First-principles data

## tetragonal CrAu2F6 (P42/mnm, No. 136)
PBE+U results
unit-cell parameter a: 5.076 Å
cell parameter along the c axis: 10.69 Å

## SnHfS2Se2, ultrathin sheet, in-plane uniaxial ε = +3%, ⊥ shortest lattice translation
HSE06 results
remark: doubtful
E_vac − E_VBM: 6.2 eV

## rhombohedral Si5P6O25 (R-3, No. 148), (0001) in-plane biaxial strain of +2.4%
PBE results
calculated band-gap energy: 5.4 eV

## trigonal Al2EuSi2 (P-3m1, No. 164), [0001] axis strained uniaxially by +0.5%
r2SCAN results
magnetic moment per atom: 1.4 μB/atom
observed: unstrained Al2EuSi2 (P-3m1): saturation moment per atom = 1.4 μB (single crystal, in a saturating field, 2 K, SQUID magnetisation)